Simulation summary

We ran r2SCAN+rVV10 on KBaNpS4 (I4mm) and found that its magnitude of m<sub>s</sub>(Np) with SOC is 2.08 μ_B.
When CaZn<sub>2</sub>GaGe (Imm2) is calculated with r²SCAN, the E<sub>f</sub> is -0.40 eV/atom.
We ran r²SCAN on Sr<sub>2</sub>RhZn<sub>3</sub>Sn<sub>4</sub> (P-4m2) and found that its V<sub>zz</sub>(Sr) is -1.50 ×10²¹ V/m², its Sr quadrupolar asymmetry parameter η<sub>Q</sub> is 0.10, its magnitude of C<sub>Q</sub>(Sr) is 11.1 MHz, its highest pure quadrupole resonance frequency of strontium is 1.84 MHz, its V<sub>zz</sub>(Rh) is -0.66 ×10²¹ V/m² and its Rh quadrupolar asymmetry parameter η<sub>Q</sub> is 0.00.
When LaPtZnGe<sub>2</sub> (I-4m2) is calculated with r²SCAN, the cell volume per atom is 19.3 A^3/atom.
When AgMnVCl6 (P-31c) is calculated with r2SCAN+U, the cell volume per atom is 22.9 A^3/atom.
When Na3UF7 (No. 8) is calculated with HSE, the maximum absolute local magnetic moment on U (atomic-sphere integration) is 1.67 μ_B.
When YAg5Te4 (Immm) is calculated with r2SCAN+rVV10 (remark: elastically unstable), the stiffness coefficient c<sub>44</sub> is 7.5 GPa, the stiffness coefficient c<sub>55</sub> is 5.0 GPa and the stiffness coefficient c<sub>66</sub> is -2.7 GPa.
We ran r²SCAN on SrIrPtGa2 (P4/nmm) and found that its cell volume per atom is 19.3 A^3/atom.
When YCu<sub>6</sub>Ga<sub>4</sub> (P-6m2) is calculated with r²SCAN, the optical reflectivity R at 450 nm is 53 %, the optical reflectivity R at 550 nm is 62 %, the optical reflectivity R at 633 nm is 65 % and the optical reflectivity R at 650 nm is 65 %.
We ran r²SCAN on NaZn3(CO3)4 (R32) and found that its average Bader charge of Na is 0.90 e, its average Bader charge of Zn is 1.49 e, its average Bader charge of C is 2.41 e and its average Bader charge of O is -1.25 e.
We ran r²SCAN on Pd4Cu3In2 (C2/m) and found that its real dielectric function ε<sub>1</sub>(633 nm) is -10 and its imaginary permittivity ε″ at 633 nm is 12.
When Cs4MnF6 (R-3c) is calculated with r2SCAN+U, the μ_0M_s is 0.23 T.
We ran r²SCAN on BaRh<sub>2</sub>Si (Pmmn) and found that its DOS at E<sub>F</sub> is 0.35 per eV per atom.
We ran r²SCAN on TaGe2 (P4/nmm) and found that its cell volume per atom is 16.9 A^3/atom. Experimentally, TaGe2 (P6222) has a volume of 15.79 Å³/atom (diffraction).
We ran r²SCAN on AuSn (P2<sub>1</sub>/m) and found that its cell volume per atom is 22.1 A^3/atom. As measured, AuSn (P63/mmc) has a volume of 22.35 Å³/atom (diffraction).
We ran r²SCAN on Sc<sub>4</sub>SiAsS<sub>2</sub> (P2/m) and found that its first-neighbor distance r(Sc–Si) is 2.65 Å, its first-neighbor distance r(Sc–S) is 2.67 Å and its first-neighbor distance r(Sc–As) is 2.68 Å.